Computed values

According to hybrid DFT (HSE06), trigonal YAuTe2 (P3m1) has a volume per atom of 30.9 Å3/atom. According to DFT (r2SCAN), tetragonal Cu5ZnSi (P4/mmm) has a volume per atom of 12.8 Å3/atom. At the r²SCAN+U level, monoclinic K7Ba5Cu7O12 (Cm) shows a volume per atom of 19.6 Å3/atom. At the HSE06+D3 level, WMo3S8 (P63/mmc) shows a volume per atom of 16.7 Å3/atom. According to hybrid DFT (HSE06), orthorhombic AgZn2O(BO3) (Pbca) has a volume per atom of 13.5 Å3/atom. At the r²SCAN+rVV10 level, rhombohedral TlErSe2 (R-3m) shows a volume per atom of 27.9 Å3/atom. According to DFT (r2SCAN), hexagonal K6Ta3Nb3O12(BO3)4 (P-62m) has a volume per atom of 13.1 Å3/atom. At the r²SCAN+rVV10 level, monoclinic K2Ag2ThSe4 (C2/m) shows a volume per atom of 27.2 Å3/atom. When La2MgTiO6 (P21/c) is measured, the volume is 12.10 Å³/atom (diffraction). According to DFT (r2SCAN), monoclinic La2MgTiO6 (lanthanum magnesium titanate) (P21/c) has a volume per atom of 12.2 Å3/atom. As measured, CdVO3 (Pnma) has a volume of 13.39 Å³/atom (diffraction). According to r²SCAN+U, orthorhombic CdVO3 (Pnma) has a volume per atom of 13.4 Å3/atom. According to r²SCAN+D4, rhombohedral PtAu4H (R-3m) has a volume per atom of 15.0 Å3/atom. According to hybrid DFT (HSE06), hexagonal CsBC5 (P-6m2) has a volume per atom of 14.3 Å3/atom. At the DFT (r2SCAN) level, MgZn7O8 (P3m1) shows a volume per atom of 11.8 Å3/atom. At the DFT (r2SCAN) level, tetragonal MgGa2SiAs4 (I-42m) shows a volume per atom of 23.1 Å3/atom. At the r²SCAN+rVV10 level, orthorhombic Be2SiS4 (Pmn21) shows a volume per atom of 17.1 Å3/atom. At the hybrid DFT (HSE06) level, Sr2LuTaS6 (P21/c) shows a volume per atom of 22.9 Å3/atom. According to DFT (r2SCAN), La2Sc2O5 (Imma) has a volume per atom of 14.6 Å3/atom. In experiments on Tl2O3 (Ia-3), the volume is 14.65 Å³/atom (diffraction). According to DFT (r2SCAN), cubic thallium sesquioxide (spin-unpolarized) has a volume per atom of 14.9 Å3/atom. At the r²SCAN+rVV10 level, Cd3Si2As2Te4 (I-42d) shows a volume per atom of 28.8 Å3/atom. At the r²SCAN+rVV10 level, rhombohedral FeRhO2(OH)2 (R3m) shows a volume per atom of 9.2 Å3/atom. At the r²SCAN+rVV10 level, Sc4OsCl4 (C2/c) shows a volume per atom of 21.6 Å3/atom. At the DFT (r2SCAN) level, arsenopyrite-type RhP2 (P21/c) shows a volume per atom of 15.1 Å3/atom. At the DFT (r2SCAN) level, CaLaSn6 (Fm-3m) shows a volume per atom of 27.3 Å3/atom. Experiment gives Zr3Ag (P4/mmm) a volume of 20.78 Å³/atom (diffraction). At the r²SCAN+rVV10 level, Zr3Ag (P63/mmc) shows a volume per atom of 21.2 Å3/atom.